Simulation summary

compound  symmetry  case  method  remark  result  experiment
CSe2  P42/mnm  at 1.5 GPa  LDA  -  min. optical phonon freq. at Γ (imag. as negative) 25.35 cm^-1  -
ordered W0.75Mo0.25O3  I4mm, tetragonal  at 3 GPa  GW (G0W0@HSE06)  -  theoretical electronic band gap 1.45 eV  -
AgAuAl2S4  P2221  -  r2SCAN0  -  theoretical minimum direct band gap 3.314 eV  -
Nb3Mo3PbGe  R3, rhombohedral  +2% uniaxial strain along [0001]  PBEsol  -  mean atomic volume 16.8 Å³/atom  -
Y2S3 (yttrium sulfide)  Fddd, orthorhombic  -  r2SCAN  -  longest center-to-vertex distance in the Y coordination polyhedron 2.779 Å  -
Hf5Cd4Al  P4/mmm, tetragonal  -  PBEsol  -  density of electronic states g(E) within roughly 0.2 eV on either side of the Fermi level 0.881 states/eV per atom  -
Fe2CoAlC  P4/mmm, tetragonal  -  HSE06  -  net magnetic moment μ 1.25 μ_B/atom  -
MgAu2CoC  P4/mmm, tetragonal  on the lattice of MgRh2CoC  PBEsol  -  net magnetic moment μ 0.18 μ_B/atom  -
LaFeS3  Pnma, orthorhombic  -  PBEsol  -  net magnetic moment μ 0.53 μ_B/atom  -
WMo4Si3  I4/mcm, tetragonal  -  PBEsol  -  mean atomic volume 14.1 Å³/atom  -
CaMn2Sn2  I4/mmm, tetragonal  -  PBEsol+DMFT  not the ground state  maximum dynamically screened moment of a d shell in the paramagnetic state 3.131 Bohr magnetons; maximum equal-time d-shell moment 3.366 Bohr magnetons  -
LiLuS2  R-3m, rhombohedral  -3% biaxial strain in the (0001) plane  DD-r2SCANH  -  theoretical minimum direct band gap 4.524 eV  -
SbTe3  Cmcm, orthorhombic  -  rVV10  -  mean atomic volume 33.5 Å³/atom  -
Ga3B2As4Sb  Cm, monoclinic  -  r2SCAN  -  hole effective mass (harmonic mean over directions) 0.160 mₑ  -
Zr3PdSi3  C2/m, monoclinic  +4.5% biaxial strain in the (001) plane  r2SCAN  -  density of electronic states g(E) within roughly 0.4 eV on either side of the Fermi level 0.444 states/eV per atom; strain-induced change in total energy 57.76 meV/atom; average of the two in-plane principal stresses (tension taken as positive) 11.05 GPa  -
Ba3Sr2PbO6  C2  -  r2SCAN  -  theoretical minimum direct band gap 3.085 eV  -
rocksalt strontium oxide  -  -  r2SCAN  -  theoretical electronic band gap 3.75 eV  band gap = 5.7 eV
AlGeSb  P-3m1, trigonal  -  BLYP  -  mean atomic volume 30.4 Å³/atom  -
Ni2Ge (dinickel germanide)  P63/mmc, hexagonal  -  r2SCAN  -  mean atomic volume 11.5 Å³/atom  -
WPd6Ga  P4/mmm, tetragonal  +2% biaxial strain in the (100) plane  LDA  -  density of electronic states g(E) within roughly 0.2 eV on either side of the Fermi level 0.717 states/eV per atom  -
In3Ag2Co2Sb3  P3m1, trigonal  -2.4% uniaxial strain along [1-100]  r2SCAN+SOC  -  theoretical electronic band gap 0.00 eV  -
Ba2Cu3Se2Te2  I4/mmm, tetragonal  -  PET-OMAD-S (machine-learned potential)  without LO-TO splitting  maximum zone-center phonon frequency (no LO-TO splitting) 283 cm^-1  -
Y2WMoSi2C  Cm, monoclinic  -  SOGGA11  -  mean atomic volume 18.0 Å³/atom  -
TiFeNiZn  F-43m, cubic  on the lattice of TiFeNiAl  r2SCAN  doubtful  theoretical electronic band gap 0.00 eV  -